First-principles data

Ta2PtAl3 (R-3m, rhombohedral) by MACE-MPA-0 (machine-learned potential) → lowest Γ-point phonon frequency excluding acoustic modes (imaginary reported as negative) 58.82 cm-1
Ge2Bi2S5 (P-3m1) by r2SCAN+rVV10 (remark: without LO-TO splitting) → maximum zone-center phonon frequency (no LO-TO splitting) 281 cm-1
LuZn2In (Fm-3m) by r2SCAN+SOC → ΔEf -0.25 eV atom⁻¹
Zn3Te2Se (Immm, orthorhombic) by r2SCAN+SOC → density of states within about 0.2 eV of the Fermi energy 0.333 states/eV per atom
Mg4SeTe3 (R3m), -0.8% biaxial strain in the (0001) plane by MACE-MPA-0 (machine-learned potential) → atomic volume 32.1 Å³/atom
AlN (F-43m), +1.2% shear strain between [001] and [110] by AM05 → computed direct gap Eg,dir 4.078 eV [experimental value: AlN (F-43m): smallest direct gap 5.93 eV (film, spectroscopic ellipsometry)]
3C-SiC (F-43m, cubic), biaxially strained by +1% in the (110) plane by DFT (r2SCAN) → density 3.166 g cm⁻³, ⟨dNN⟩ 1.892 Å, minimum first-shell distance around Si 1.892 Å, longest Si bond length in the first coordination shell 1.903 Å, out-of-plane strain ε⊥ for the (110) orientation -0.258 % [experimental value: unstrained SiC (3C, F-43m): density 3.211 g/cm³]
CdHgSe2 (R3m, rhombohedral) by B1WC → computed electronic band gap 0.33 eV
VRuIr2O8 (Immm, orthorhombic) by DFT (r2SCAN) (remark: without LO-TO splitting) → maximum zone-center phonon frequency (no LO-TO splitting) 722 cm-1
MoPt2-type VPt2 (Immm), +1% biaxial strain in the (001) plane by DFT (PBEsol) → lowest Γ-point phonon frequency excluding acoustic modes (imaginary reported as negative) 107.2 cm-1
YLuCo4Ge4 (Cmmm) by HISS → computed electronic band gap 0.00 eV
WV3C4 (P-6m2, hexagonal) by DFT (r2SCAN) → density 8.367 g cm⁻³, ⟨dNN⟩ 2.123 Å, lattice parameter a 5.706 Å, length of lattice vector c 2.708 Å, average nearest-neighbor distance at the 6-coordinate V site 2.125 Å